First-principles data

compound; space group; system; theory; remark; result; experimental value
TiSi; -; (100) thin film, about 13 Å thick, with Cu for the outermost Si; GGA-PBE; -; "DOS near E_F (about ±0.2 eV) 0.660 states/eV per atom; spin polarisation in the vicinity of the Fermi level 22.31 %; maximum local spin moment 0.432 μB"; -
AgTlTe; Pnma; (010) surface, 7.4 Å film; HSE06@PBE; doubtful: the cells may differ in a second way, such as a distortion that only some of them made, so their differences needn't come from the stated change; calculated bandgap energy 1.49 eV; -
zinc-blende Si₀.₅Ge₀.₅; F4̄3m, No. 216; -; LDA; -; "max. Γ phonon freq. (computed cell) 416.5 1/cm; enthalpy of mixing ΔH_mix with respect to pure Fd3̄m germanium and Fd3̄m silicon 20.60 meV atom⁻¹"; -
HfSnS4; Imma; -; SCAN; -; "calculated largest E_g near the Fermi energy 0.707 eV; calculated E_gap (HOMO-LUMO) 0.707 eV"; -
GeCr₂SiSe₆; R3, No. 146; free-standing 2D crystal, 1 layer; LDA; -; ionization potential (IP) 5.88 eV; -
TiSiO₄; I4₁md, No. 109; -; GGA-PBEsol; -; "average electronic part of the relative permittivity 5.903; polarization-averaged long-wavelength refractive index 2.430"; -
In; Im-3m; (001) surface, 5.7 Å film; GGA-PBEsol; -; WF 3.94 eV; In (phase not stated): work function 4.12 eV (polycrystal or average over low-index faces)
GaB₂N₂As; Cm, No. 8; -; PBE+D3(BJ); doubtful: the gap is so narrow that the bands may be inverted; m_h* (harmonic average over directions) 0.322 m₀; -
Sn₄Pt; Ccce, No. 68; (110)-oriented surface, 8.3 Å film; PW91; doubtful: it includes the strain energy of another functional's geometry; surface energy per unit area 0.52 J/m^2; -
PtCo2Si6; Immm; (001) surface, 5.8 Å film; GGA-PBE; -; WF 4.83 eV; -
LaSi2TaO8; I-4m2; (100) surface, 3.4 Å film; PBE0@PBE; -; calculated E_g^dir 4.571 eV; -
CdO; Fm-3m; -; GGA-PBEsol; -; volume 12.9 A^3/atom; volume 12.94 Å³/atom (diffraction)
In₃P₂Sb; I4̄m2, No. 119; -; r²SCAN; doubtful: it includes the strain energy of another functional's geometry; enthalpy of formation -0.30 eV/atom; -
BiRu₃Hf₃P₂; P6̄, No. 174; -; PET-OMat-S (machine-learned potential); -; "isotropic shear modulus μ (Hill approximation) 63.02 GPa; E_Hill 167.2 GPa; max. Γ phonon freq. (computed cell) 349.8 1/cm; polycrystalline Poisson's ratio ν (Hill average) 0.327; v_L (polycrystal) 4.491 km/s; polycrystalline transverse sound velocity 2.279 km/s"; -
Mg₄GeSiO₈; Ima2, No. 46; Cu substitutional on Mg (CuMg) (site 1 of 4), 1 in 8; LDA; doubtful; net magnetic moment of the simulation cell (spin only) 1 μB; -
rock-salt SnTe; Fm-3m; (001) surface, 18.9 Å film; GGA-PBE; doubtful: it includes the strain energy of another functional's geometry; surface energy per unit area 0.14 J/m^2; -
Ba₂SbVO₆; Fm3̄m, No. 225; -; r²SCAN; doubtful; "DOS near E_F (about ±0.4 eV) 0.345 states/eV per atom; spin polarisation in the vicinity of the Fermi level 99.98 %"; -
BiLiMg; F4̄3m, No. 216; (110)-oriented surface, 9.2 Å film; BLYP; doubtful: the cells may differ in a second way, such as a distortion that only some of them made, so their differences needn't come from the stated change; calculated bandgap energy 0.99 eV; bulk BiLiMg (antifluorite type, F-43m): band gap 0.4 eV
GaAlO3; R-3; (0001) surface, 17.7 Å film; GGA-PBE; -; ionization potential (IP) 6.58 eV; -
Y₂SSe₂; P6̄m2, No. 187; (112̄0)-oriented surface, 6.6 Å film; GGA-PBE; -; surface energy per unit area 0.66 J/m^2; -
Ge2PBr; -; sheet, under +2% of biaxial strain in its plane; GGA-PBEsol; -; ionization potential (IP) 5.51 eV; -
WTaS₃Se; P3m1, No. 156; Sb substitutional on Ta (SbTa), 1 in 4; PBE+D3(BJ); -; "cell length a 3.279 Å; c 12.33 Å; mean dopant-site bond length (CN = 6) 2.670 Å; volume change per atom 2.214 %"; -
PtSnS₄; -; free-standing 2D crystal; GGA-PBEsol; -; electron affinity 4.89 eV; -
MoHfAs₂; Imm2, No. 44; neutral O interstitial defect (Oᵢ), 36-atom cell, from the pure elements; GGA-PBE; doubtful: it includes the strain energy of another functional's geometry; formation enthalpy -1.93 eV; -
L10 PtCo; -; (110)-oriented surface, 5.7 Å film; rVV10; -; WF 5.33 eV; -
CdI2-type MgI2; P-3m1; sheet, 2 layers; rVV10; -; cleavage energy E_cl 0.26 J/m^2; -
AlIn₂PAs₂; Cm, No. 8; (010)-oriented surface, 8.4 Å film; GGA-PBE; -; "mean nearest-neighbour distance 2.470 Å; film thickness (nucleus to nucleus) 6.970 Å; shortest interatomic distance 2.334 Å"; -
MoReO₆; P4mm, No. 99; F substitutional on O (FO) (next to 2 Re), 16.7% F; AM05; -; DOS near E_F (about ±0.4 eV) 0.296 states/eV per atom; -
ordered MoS₀.₂₅Te₁.₇₅; P3m1, No. 156; -; rev-vdW-DF2; -; "cell length a 3.486 Å; c 27.70 Å"; -
PtS₂; P3̄m1, No. 164; free-standing 2D crystal, 2 layers; HSEsol; -; calculated E_g^dir 1.860 eV; -
Zn₆STe₅; P4̄m2, No. 115; neutral native Zn interstitial (Znᵢ), 24-atom cell; r²SCAN; -; displacement d_max of the most displaced host atom 0.129 Å; -
CuTe; Fm3̄m, No. 225; (110)-oriented surface, 9.5 Å film; LDA; -; DOS near E_F (about ±0.2 eV) 0.470 states/eV per atom; -